Computed values

cubic Li1 Rh1 Zn2 (Fm-3m); PET-OMAD-S (machine-learned potential); K0: 112 GPa
Co2PtNi (Pmmm); DFT-LDA; formation energy from the elements: 0.0 eV/atom
cubic Li1 Mg2 Tl1 (Fm-3m); rSCAN; density of states N(E) averaged over approximately EF ± 0.2 eV: 0.223 states/eV per atom; Fermi-surface average of vF: 7.082 10⁵ m/s
tetragonal Bi1 Cu1 Mg1 (P4/nmm); PET-OMat-S (machine-learned potential); formation energy from the elements: 0.0 eV/atom
rhombohedral Al2 Ga1 In1 S6 (R3); MACE-MPA-0 (machine-learned potential); formation energy from the elements: -0.7 eV/atom
Cd3TeO6 (P21/c), -3% biaxial strain in the (010) plane; DFT (PBEsol); longest O–X distance (X = first-shell neighbor): 1.951 Å; strain component in the direction normal to (010): 2.913 %
hexagonal Fe3 Ge1 Mn3 Sn1 (P-6m2), under 5 GPa; DFT (PBEsol); density of states N(E) averaged over approximately EF ± 0.2 eV: 0.810 states/eV per atom; degree of spin polarisation around EF: 21.00 %; largest atomic spin magnetic moment: 1.705 Bohr magnetons
B2 IrAl (Pm-3m), -3% uniaxial strain along [111], other dimensions held; DFT-LDA; frequency of the lowest Γ-point optical mode (negative values denote imaginary frequencies): 299.3 cm⁻¹
tetragonal O6 Sn1 Sr2 Ti1 (P4/mmm); PBE0; calculated minimum direct energy gap: 4.524 eV
cubic Hf3 In1 N4 (Pm-3m); DFT (PBE); polycrystalline longitudinal sound velocity: 5.555 km s⁻¹; S-wave velocity of the polycrystalline material: 3.025 km s⁻¹; Debye characteristic temperature from elastic data: 437.6 K
orthorhombic Co1 K1 O3 Y1 (Imm2); DFT (PBEsol); calculated electronic band gap: 0.0 eV
tetragonal zinc monoxide (ZnO) (P4/mmm), -2% equibiaxial strain in (001); rev-vdW-DF2; strain-induced change in total energy: 19.69 meV atom⁻¹; mean in-plane stress σ∥ (positive = tensile): -11.33 GPa
hexagonal germanium(IV) oxide (GeO2) (P6422), lattice parameters set to TiO2 values; r2SCANh; calculated electronic band gap: 3.0 eV [experiment: unstrained GeO2 (rutile, P42/mnm): band gap = 4.6 eV]
MgHgI4 (P-4m2), +1.5% biaxial strain in the (001) plane; DFT-LDA; calculated electronic band gap: 1.5 eV
orthorhombic Si2 Ti1 V1 (Cmmm), lattice parameters set to HfTiSi2 values; vdW-DF-cx (remark: doubtful); Fermi-surface average of vF: 2.742 10⁵ m/s
hexagonal titanium disulphide (TiS2) (P63/mmc); PBE+D3(BJ); energy per atom referenced to the Fd-3m structure: 133.9 meV atom⁻¹
tetragonal Ga1 In1 Rb2 Se4 (I-42m); PET-OMat-S (machine-learned potential); K0: 19 GPa
cubic antiperovskite Ba3NAs, uniaxial strain ε = -0.5% along [111]; PET-OMat-S (machine-learned potential) (remark: without LO-TO splitting); maximum zone-center phonon frequency (no LO-TO splitting): 117 cm⁻¹
tetragonal As1 Li2 O6 Ta1 (P4/m); MACE-MPA-0 (machine-learned potential); mean atomic volume: 11 Å³ per atom
Ti2HfMoSi4 (Pmm2), at 2 GPa; LAK; calculated electronic band gap: 0.0 eV
hexagonal Ag3 As1 Ca3 P1 Sb1 (P-6), -0.5% equibiaxial strain in (0001); DFT (PBEsol); strain-induced change in total energy: 0.432 meV atom⁻¹; mean in-plane stress σ∥ (positive = tensile): -0.607 GPa
trigonal As5 In6 P1 (P3m1), -1.2% equibiaxial strain in (0001); r2SCAN meta-GGA; calculated electronic band gap: 0.2 eV
monoclinic Ge5 N8 Si1 (Pm), -0.8% equibiaxial strain in (001); DFT (PBE); mean atomic volume: 12 Å³ per atom
ottemannite ditin trisulfide (Pnma), +2% equibiaxial strain in (010); HSEsol; calculated electronic band gap: 1.2 eV [experiment: unstrained Sn2S3 (Pnma): band gap = 1.15 eV (powder, optical measurement)]
1T-TiSe2 (P-3m1), -1.6% biaxial strain in the (0001) plane; LDA+SOC; density of states N(E) averaged over approximately EF ± 0.2 eV: 0.338 states/eV per atom; Fermi-surface average of vF: 4.466 10⁵ m/s
orthorhombic Ge1 O2 Si1 Sr6 (Pmma), Pmma ordering, 33% unlike pairs; DFT (PBE); mass per unit volume: 4.170 g/cm³; average distance from each atom to its closest neighbor: 2.688 Å; a: 7.161 Å; b-axis length: 10.17 Å; cell length c: 7.201 Å
GeSb2Te4 (R-3m), -2.25% uniaxial strain along [1-100], other dimensions held; DFT (PBEsol); calculated electronic band gap: 0.0 eV
tetragonal Al2 Co1 Ni1 (P4/mmm); MACE-MPA-0 (machine-learned potential); frequency of the lowest Γ-point optical mode (negative values denote imaginary frequencies): 160.7 cm⁻¹
face-centered cubic iridium; r2SCAN meta-GGA; density of states N(E) averaged over approximately EF ± 0.2 eV: 0.876 states/eV per atom; Fermi-surface average of vF: 8.248 10⁵ m/s
Sc5In2N7 (I4/mmm), -0.75% uniaxial strain along [001]; PET-OMat-S (machine-learned potential); mean atomic volume: 12 Å³ per atom
trigonal Ga6 In2 S3 Se5 (P3m1), -1.5% equibiaxial strain in (0001); r2SCAN+D3(BJ); mean atomic volume: 24 Å³ per atom
cubic Au2 K1 Rb1 (Fm-3m); r2SCAN meta-GGA; frequency of the lowest Γ-point optical mode (negative values denote imaginary frequencies): 35.13 cm⁻¹